Computed values

At the GGA-PBE level, Ba3ZrSn2O9 (Cmmm) (-0.75% biaxial strain in the (001) plane) shows an energy relative to the unstrained cell of 1.723 meV/atom and a mean in-plane stress, positive in tension of -2.293 GPa.
At the PBEsol+U level, VCrO4 (P-421m) ((100) biaxial strain, ε = -1.2%) shows a magnetic moment of 0.5 μB per atom.
Experimentally, SiC (P63mc) has a band gap of 3.0 eV (6H, 298 K). At the HSE06@PBE level, 6H-SiC shows a calculated band gap of 3.0 eV.
At the GGA-PBEsol level, Sn2NiPdAg4 (Pm) shows a shortest distance from Sn to its first shell of neighbours of 2.743 Å and a longest distance from Sn to its first shell of neighbours of 3.044 Å.
According to PET-OMat-S+D3(BJ) (machine-learned potential), KBaI3 (R-3) has a lowest optical phonon at the zone centre (negative if imaginary) of 23.17 cm⁻¹.
At the PW91+U level, CrCsS2 (R-3m) shows a largest spin moment on one atom of 3.033 μB.
At the MACE-MPA-0 (machine-learned potential) level, MnMoS3 (P21/m) (remark: not the ground state) shows a volume of 18 Å³ per atom.
According to GGA-PBEsol, NbPtAl2 (I-4m2) (on the lattice of NbNiAl2) has a mean distance to the nearest neighbour of 2.668 Å and a mean distance from the Pt site to its 12 nearest neighbours of 2.733 Å.
At the HSE06@PBE level, Al3Ga2InN6 (P3m1) shows a calculated smallest direct gap of 2.336 eV.
Experiment gives NbLiO3 (R3c) a formation enthalpy of -1338 kJ/mol. According to SevenNet-l3i5 (machine-learned potential), NbLiO3 (Pnma) has a formation energy of -2.4 eV per atom.
According to GGA-PBE, BiFe4NaO8 (R3m) (remark: not the ground state) has a largest spin moment on one atom of 3.683 μB, a density of states within about 0.4 eV of the Fermi level of 0.629 states/eV per atom and a spin polarisation near the Fermi level of -42.93 %.
Measurements on unstrained AgMgSb (I-4c2) find a band gap of 0.16 eV (estimate from experiment). According to GGA-PBEsol, γ-AgMgSb ((001) biaxial strain, ε = -1.2%) has a calculated band gap of 0.0 eV.
According to WC, PtCu4Co3 (P3m1) has a density of states within about 0.2 eV of the Fermi level of 0.627 states/eV per atom, a spin polarisation near the Fermi level of -48.08 % and a largest spin moment on one atom of 1.642 μB.
At the DFT-LDA level, CdB4Sn (Pmmm) (remark: doubtful: it includes the strain energy of another functional's geometry) shows a formation energy of 0.6 eV per atom.
At the PBE+SOC level, Si3CGe2 (Imm2) shows a density of states within about 0.2 eV of the Fermi level of 0.081 states/eV per atom.
At the GGA-PBE level, NbBi2LiO6 (Pm) ((010) biaxial strain, ε = +1%) (remark: doubtful) shows an electron effective mass of 0.95 electron masses.
At the DFT-LDA level, ReMoW2S8 (Imm2) shows a density of states within about 0.4 eV of the Fermi level of 0.233 states/eV per atom.
At the revPBE level, Mo2Hf4BN (P-3m1) shows a density of states within about 0.2 eV of the Fermi level of 0.933 states/eV per atom.
According to GGA-PBE, a sheet of SnGeSe2 (+2% uniaxial strain along a shortest lattice vector, other dimensions held) (remark: doubtful: the k-points may have missed a band edge, or a crossing of bands) has an ionization energy of 4.9 eV.
According to GGA-PBEsol, HfTiCN (P4/mmm) (uniaxially strained by -0.8% along [001]) has a mean transverse strain of 0.138 %.
According to r2SCAN+D3(BJ), CaSr2F6 (Immm) ((001) biaxial strain, ε = +3.6%) has a calculated band gap of 7.4 eV.
According to mBJ, MgHfO3 (P4mm) (on the lattice of MgTiO3) has an electron effective mass of 0.50 electron masses.
According to r2SCAN+rVV10, 2H-WS2 (P63/mmc) (+1.5% biaxial strain in the (0001) plane) has an electron effective mass of 0.42 electron masses.
According to GGA-PBE, Ni4SeTe3 (P-3m1) (P-3m1-ordered, unlike-pair fraction 25%) has a density of 8.147 g/cm³, a mean distance to the nearest neighbour of 2.605 Å, a lattice constant a of 3.951 Å and a lattice constant c of 21.00 Å.
At the GGA-PBE level, B2HfO5 (P21/c) (+6.75% shear strain between [001] and [010]) (remark: doubtful) shows an electron effective mass of 2.20 electron masses.
Experiment gives As2S3 (P21/c) a volume of 23.38 Å³/atom (diffraction). At the r2SCAN+D4 level, As2S3 (C2/m) shows a volume of 22 Å³ per atom.
According to GGA-PBEsol, Al2SnGeO6 (R3) ((0001) biaxial strain, ε = +2.4%) has a lattice constant a of 5.225 Å, a lattice constant c of 13.45 Å, a density of 5.345 g/cm³, a mean distance to the nearest neighbour of 1.958 Å, a shortest distance from Sn to its first shell of neighbours of 2.331 Å and a longest distance from Sn to its first shell of neighbours of 2.331 Å.
According to GGA-PBEsol, Ni3Mg2P (R-3m) (uniaxially strained by +1% along [0001]) has a volume of 13 Å³ per atom.
At the SevenNet-0 (machine-learned potential) level, Ag2TaNbO6 (R-3) shows a bulk modulus of 165 GPa.
According to non-SCC DFTB+LJ (tight binding), h-BN (uniaxially strained by -1.5% along [0001]) (remark: doubtful) has a hole mass (harmonic mean over directions) of 0.944 m_e.
At the GGA-PBE level, AlCuTi (I4mm) (with the lattice vectors of NiCuAl) shows a density of states within about 0.2 eV of the Fermi level of 0.663 states/eV per atom and a mean Fermi velocity of 3.010 10⁵ m/s.
According to PBE+U, Co2CrVO6 (C2) has a formation energy of -1.9 eV per atom.